| compound | space group | case | functional | remark | result | experiment |
|---|---|---|---|---|---|---|
| Ti2NiAl3 | R-3m, #166 | - | HISS | doubtful: a missing or small moment may come from starting with too little spin, or none | density of states within about 0.2 eV of the Fermi level 0.501 states/eV per atom | - |
| ZrTiTa2Nb4Ge4 | I4mm | - | AM05 | doubtful: it includes the strain energy of another functional's geometry | formation energy -0.49 eV per atom | - |
| SrC6 | R-3m, #166 | - | PET-OMat-S (machine-learned potential) | without LO-TO splitting | highest zone-center phonon 1424 cm⁻¹ | SrC6 (stage-1 graphite intercalation compound, P63/mmc): highest zone-centre phonon = 1510 cm⁻¹ (300 K, micro-Raman) |
| SnBi3 | R-3m | - | DFT-PBEsol | - | density of states within about 0.2 eV of the Fermi level 0.538 states/eV per atom | - |
| 4H-ZnS | P63mc, #186 | - | hybrid DFT (HSE06) | - | volume 20.0 Å³ per atom | volume = 19.81 Å³/atom (4-layer polytype, diffraction) |
| LaIrGe2Si | I4mm, #107 | - | MACE-MPA-0 (machine-learned potential) | - | lowest optical phonon at the zone centre (negative if imaginary) 87.98 cm⁻¹ | - |
| epsilon-Bi2O3 | Pccn, #56 | -3% biaxial strain in the (100) plane | DFT (r2SCAN) | - | static dielectric constant 23.5 | unstrained Bi2O3 (P21/c): static permittivity = 18.2 (298 K, at 2 MHz) |
| Ca2Pt2Ga | Immm, #71 | - | hybrid DFT (HSE06) | - | formation energy -1.03 eV per atom | - |
| ordered In0.5Al0.25Ga0.25S | P1, #1 | - | DFT-PBEsol | doubtful | mean electronic relative permittivity 9.798; long-wavelength refractive index (mean over directions) 3.130 | - |
| In2Te | Cmcm, #63 | -1% biaxial strain in the (100) plane | vdW-DF-cx | - | density of states within about 0.2 eV of the Fermi level 0.400 states/eV per atom; energy relative to the unstrained cell 0.850 meV/atom; mean in-plane stress, positive in tension -0.490 GPa | - |
| LaMn2AlGaB | P4mm, #99 | - | DFT (r2SCAN) | - | theoretical band gap 0.00 eV | - |
| L10 PtMn | - | +1.6% uniaxial strain along [001], other dimensions held | rev-vdW-DF2 | - | theoretical band gap 0.00 eV | unstrained PtMn (P4/mmm): band gap = 0 eV (metallic, no gap) |
| Cd2BeS2Te | I-4m2, #119 | - | DFT-PBEsol | - | bulk modulus 61 GPa | - |
| InTaO4 | Cmmm | on the lattice of GaTaO4 | SG4 | - | lowest optical phonon at the zone centre (negative if imaginary) -144.2 cm⁻¹ | - |
| Mg2NiAg | P4/mmm, #123 | - | PBEsol+DMFT | - | theoretical band gap 0.00 eV | - |
| ordered Sc0.25Ga0.5Al0.25N | Pmm2, #25 | - | SevenNet-0 (machine-learned potential) | - | lowest optical phonon at the zone centre (negative if imaginary) 137.4 cm⁻¹ | - |
| Al2Ga2N3P | Cm, #8 | - | DFT (LDA) | doubtful: the gap is so narrow that the bands may be inverted | electron effective mass 0.22 electron masses | - |
| BeCu2SiS4 | I-42m, #121 | - | r2SCAN+D3(BJ) | - | formation energy -0.76 eV per atom | - |
| Co2PdPt5 | I4/mmm, #139 | +2.4% uniaxial strain along [001] | DFT (r2SCAN) | - | lattice constant a 5.421 Å; lattice constant c 7.922 Å; density 17.11 g/cm³; mean distance to the nearest neighbour 2.711 Å; shortest distance from Pt to its first shell of neighbours 2.711 Å; longest distance from Pt to its first shell of neighbours 2.756 Å | - |
| ordered Cd0.75Zn0.25S0.25Te0.75 | P3m1, #156 | - | Stillinger-Weber (force field) | - | elastic constant C44 20.59 GPa; Poisson's ratio (Hill average) 0.296; longitudinal speed of sound in a polycrystal 3.752 km/s; transverse speed of sound in a polycrystal 2.020 km/s; elastic Debye temperature 215.8 K | - |
| Na2ScO6Br | R-3 | - | DFT (r2SCAN) | doubtful: two programs disagree under PBEsol | electron effective mass 0.81 electron masses | - |
| cooperite (PtS) | - | +2.25% shear strain between [001] and [100] | revM11 | - | theoretical band gap 6.62 eV | unstrained PtS (P42/mmc): optical gap = 0.8 eV (300 K, direct) |
| CaS2 | C2/c, #15 | - | DFT (LDA) | - | volume 20.5 Å³ per atom | - |
| Ca2PbS3 | P-3m1 | - | DFT-PBEsol | - | theoretical band gap 1.99 eV | - |
| AuInSe2 | C2, #5 | - | hybrid DFT (HSE06) | - | theoretical smallest direct gap 1.680 eV | - |
| ZrTi4NbN6 | P3m1, #156 | - | DFT (r2SCAN) | - | lattice constant a 3.050 Å; lattice constant c 15.06 Å; density 6.289 g/cm³; mean distance to the nearest neighbour 2.143 Å | - |
| In2CuO4 | I4/mmm, #139 | - | DFT (r2SCAN) | - | density of states within about 0.2 eV of the Fermi level 0.195 states/eV per atom | - |
| K2CdThTe3S | Pm, #6 | - | r2SCAN+D4 | - | electron effective mass 0.61 electron masses | - |
| Mg2CdZnSe2S2 | Amm2 | - | hybrid DFT (HSE06) | - | volume 24.3 Å³ per atom | - |
| Mg2CdO3 | Cmcm, #63 | - | DFT-PBEsol | - | formation energy -2.15 eV per atom | - |
| ordered PtI0.5Br1.5 | P1, #1 | -3% biaxial strain in the (001) plane | DFT-PBEsol | - | energy relative to the unstrained cell 3.372 meV/atom; mean in-plane stress, positive in tension -0.648 GPa | - |
| ordered Mg0.25Hg0.75S0.25Te0.75 | Amm2, #38 | - | optPBE-vdW | - | formation energy -0.28 eV per atom | - |